Computed values

According to DFT-PBE, boron phosphide in No. 166 has a static dielectric constant of 10.1. Experimentally, BP (zincblende, F-43m) has a static permittivity of 11 (300 K).
According to SevenNet-l3i5 (machine-learned potential), cadmium metasilicate in No. 12 has a mean atomic volume of 11.0 Å³ per atom. As measured, CdSiO3 (P21/c) has a volume of 12.62 Å³/atom (293 K, diffraction).